Computed values

HSE06@PBE gives a 2D slab of MoSSe (remark: doubtful) an electron affinity (EA) of 3.89 eV.
In experiments on unstrained SiO2 (high tridymite, P63/mmc), the density is 2.2 g/cm³ (given as specific gravity). In experiments on unstrained SiO2 (α-tridymite, P63/mmc), a = 5.01, c = 8.18 Å (hexagonal cell). DFT (PBE) predicts that β-tridymite SiO2 (P63/mmc) (-3% biaxial strain in the (11-20) plane) has an a of 5.230 Å, a c lattice constant of 8.400 Å, a theoretical density of 1.948 g/cm³, an avg. NN distance rNN of 1.607 Å, a minimum first-shell coordination distance d_min of Si of 1.600 Å and a maximum distance from Si to its first-shell neighbors of 1.618 Å.
DFT (PBE) predicts that ZrPtPd₂Ge₂ (P2/m, monoclinic) has a density of states N(E) averaged over approximately EF ± 0.4 eV of 0.594 states/eV per atom.
GLLB-SC gives Mg₄SSeTe₂ (Imm2, orthorhombic) a conduction-band effective mass of 0.32 m₀.
DFT (PBEsol) gives TaWCo₆ (P6̄m2, hexagonal) (-3.6% biaxial strain in the (11-20) plane) an a of 4.977 Å, a c lattice constant of 3.918 Å, a theoretical density of 13.71 g/cm³, an avg. NN distance rNN of 2.408 Å, a minimum first-shell coordination distance d_min of Ta of 2.480 Å and a maximum distance from Ta to its first-shell neighbors of 2.625 Å.
DFT (LDA) predicts that Ni₄Al₂BiSb (Pm, monoclinic) has a volume per atom of 14.4 Å3/atom.
AM05 gives ZrSiC2 (P3m1) (remark: doubtful: it includes the strain energy of another functional's geometry) a formation energy per atom of 0.01 eV per atom.
As measured, BaSrTi2O6 (alloy, Pm-3m) has a smallest direct gap of 3.96 eV (film, optical transmittance). hybrid DFT (HSE06) predicts that BaSrTi2O6 (Amm2) has a calculated minimum direct energy gap of 3.737 eV.
Experiment gives HgS (P3121) a highest zone-centre phonon of 342 cm⁻¹ (Raman and infrared spectroscopy). CHGNet 0.3.0 (machine-learned potential) predicts that mercury sulfide (HgS) (P6₃mc, hexagonal) (remark: without LO-TO splitting) has a top zone-centre optical mode of 275 cm^-1.
Stillinger-Weber (force field) gives Cd₆S₅Te (P3m1, trigonal) a B0 of 59 GPa.
DFT (PBE) gives Sc₃InN₄ (R3̄m, rhombohedral) (+1.5% uniaxial strain along [1-100]) an energy relative to the unstrained structure of 2.616 meV atom⁻¹ and a uniaxial stress σ (positive in tension) of 4.831 GPa.
DFT (PBEsol) predicts that MoSn2 (P6222) (-0.8% biaxial strain in the (0001) plane) has a volume per atom of 18.9 Å3/atom.
PET-OMat-S (machine-learned potential) gives Al₂NP (R3m, rhombohedral) a volume per atom of 15.2 Å3/atom.
SCAN gives HfGeSiTe₆ (P2, monoclinic) a calculated minimum direct energy gap of 0.244 eV.
DFT (PBE) gives NaAlAsI (Fmmm) (-0.5% biaxial strain in the (010) plane) a maximum distance from Na to its first-shell neighbors of 3.500 Å and an ε⊥ (normal to the (010) plane) of 0.223 %.
SevenNet-l3i5 (machine-learned potential) predicts that In₂GeSiO₇ (Cm, monoclinic) (+1.2% biaxial strain in the (010) plane) has a volume per atom of 13.0 Å3/atom.